Calculated properties

[HSE06] 4H-SnS2 (P6_3mc): theoretical lowest direct band-gap energy E_dir = 2.397 eV; vs lab value: SnS2 (CdI2 type (C6), P-3m1): smallest direct gap = 2.88 eV (direct transition, optical absorption)
[HSE06] Cs4KCuO2Te (P4/mmm), using the Cs4KCuO2Se cell parameters: theoretical lowest direct band-gap energy E_dir = 2.118 eV
[r2SCAN] Ga8AsP3Sb4 (C2), using the Al8AsP3Sb4 cell parameters: theoretical lowest direct band-gap energy E_dir = 0.899 eV
[HSE03] Ti2Fe2Rh2InAl (P-4m2) (remark: doubtful): theoretical lowest direct band-gap energy E_dir = 0.815 eV
[HSE06] Bi2InS4I (C2/m), biaxially strained by +3% in the (001) plane, cell otherwise fixed: theoretical lowest direct band-gap energy E_dir = 1.867 eV
[HSE06@PBE] chalcopyrite BeSiN2 (I-42d): theoretical lowest direct band-gap energy E_dir = 4.915 eV
[r2SCAN+rVV10] sodium lanthanum tantalum oxide NaLa2TaO6 (P2_1/c): theoretical lowest direct band-gap energy E_dir = 4.686 eV
[LDA] rhombohedral Bi2Se3 (R-3m), +3% uniaxial strain along [1-100], other dimensions held: theoretical lowest direct band-gap energy E_dir = 0.258 eV; vs lab value: unstrained Bi2Se3 (rhombohedral alpha, R-3m): band gap = 0.35 eV
[evGW0@r2SCAN] silver bismuth gallium sulfide Ag2BiGaS4 (I-42m): theoretical lowest direct band-gap energy E_dir = 1.871 eV
[HSE06] BaHfS4 (C2/c): theoretical lowest direct band-gap energy E_dir = 2.946 eV, hole eff. mass (directional harmonic avg.) = 1.138 m_0
[r2SCAN+D4] Fr2AsOF5 (I4mm), uniaxially strained by -1.6% along [110]: theoretical lowest direct band-gap energy E_dir = 4.091 eV
[r2SCAN0] wurtzite InAs, sheared by +2.25% between the [0001] and [1-100] axes: theoretical lowest direct band-gap energy E_dir = 1.435 eV, elastic strain energy = 1.224 meV atom⁻¹, τ_shear = 0.629 GPa; vs lab value: InAs (wurtzite, P63mc): band gap = 0.44 eV (nanostructure, 300 K, polarized photocurrent spectroscopy)
[CAM-B3LYP] reidite (ZrSiO4) (I41/a), +1.5% biaxial strain in the (110) plane, other dimensions held: theoretical lowest direct band-gap energy E_dir = 9.387 eV
[HSE06+D3(BJ)] C2H6Br5SeTa (Cmc21), on the lattice of C2H6Cl5SeTa: theoretical lowest direct band-gap energy E_dir = 2.821 eV
[evGW@r2SCAN] chalcopyrite CdGeAs2, under 1 GPa pressure: theoretical lowest direct band-gap energy E_dir = 0.591 eV; vs lab value: CdGeAs2 (I-42d) at ambient pressure: band gap = 0.53 eV (0 K)
[MN12-SX] As2SSe2 (C2/m), under 2 GPa pressure: theoretical lowest direct band-gap energy E_dir = 1.348 eV, median energy of optical excitations = 3.440 eV
[r2SCAN+D3(BJ)] C12H8AuN5O3 (C2), biaxially strained by +0.75% in the (001) plane: theoretical lowest direct band-gap energy E_dir = 1.518 eV
[HSE06] lead scandium bismuth oxide Pb2ScBiO6 (R-3), uniaxial [0001] strain of +1.5%, laterally clamped: theoretical lowest direct band-gap energy E_dir = 2.766 eV, hole eff. mass (directional harmonic avg.) = 1.217 m_0, elastic strain energy = 1.309 meV atom⁻¹, σ (uniaxial, tension positive) = 2.489 GPa
[r2SCAN] lead lanthanum zirconium oxide PbLa2ZrO6 (R32): theoretical lowest direct band-gap energy E_dir = 2.095 eV
[HSEsol] tantalum oxide TaO2 (I4_1/a), sheared by +1.5% between the [110] and [001] axes (remark: doubtful: the k-points may have missed a band edge, or a crossing of bands): theoretical lowest direct band-gap energy E_dir = 1.511 eV; vs lab value: TaO2 (P42/mnm): band gap = 0.3 eV (film, spectroscopic ellipsometry)
[HSE06] Mg7S2Se2Te3 (R3m), biaxially strained by -2.25% in the (11-20) plane: theoretical lowest direct band-gap energy E_dir = 2.326 eV, elastic strain energy = 6.804 meV atom⁻¹, mean in-plane stress (negative in compression) = -1.688 GPa
[HSE06] Al2B3P4As (R3m), -3% biaxial strain in the (0001) plane: theoretical lowest direct band-gap energy E_dir = 2.036 eV
[HSE06] lithium zinc oxide Li10Zn4O9 (P4_2/nmc): theoretical lowest direct band-gap energy E_dir = 4.147 eV, hole eff. mass (directional harmonic avg.) = 2.151 m_0
[HSE06] barium copper silver antimonide Ba2CuAgSb2 (P-6m2), uniaxially strained by +2% along [11-20]: theoretical lowest direct band-gap energy E_dir = 0.944 eV, elastic strain energy = 3.290 meV atom⁻¹, σ (uniaxial, tension positive) = 1.635 GPa
[MS2] thortveitite-type In2Si2O7: theoretical lowest direct band-gap energy E_dir = 3.341 eV
[PBEsol] hexagonal diamond Si, sheared by +2.25% between the [0001] and [1-100] axes: theoretical lowest direct band-gap energy E_dir = 0.938 eV; vs lab value: unstrained Si (Fd-3m): smallest direct gap = 3.43 eV (0 K, at zone centre)
[HSE12] Hg3SSe2 (P3m1): theoretical lowest direct band-gap energy E_dir = 0.185 eV
[HSEsol] calcium nickel oxide Ca2Ni2O5 (P4/mmm), biaxially strained by +3.6% in the (110) plane (remark: doubtful): theoretical lowest direct band-gap energy E_dir = 0.709 eV
[HSE06@PBE] hafnium zirconium oxide Hf3ZrO8 (P-4m2), biaxially strained by -3% in the (110) plane: theoretical lowest direct band-gap energy E_dir = 6.161 eV
[HSE06] BaZn2Si2O7 (Cmcm), sheared by +4.5% between the [100] and [001] axes: theoretical lowest direct band-gap energy E_dir = 5.409 eV, median energy of optical excitations = 13.40 eV
[HSE06] CoRh3Sb4P4 (P1), using the CoRh3As4P4 cell parameters: theoretical lowest direct band-gap energy E_dir = 0.975 eV
[evGW@r2SCAN] Ag3GeF7 (R3m), uniaxially strained by -3% along [11-20]: theoretical lowest direct band-gap energy E_dir = 4.372 eV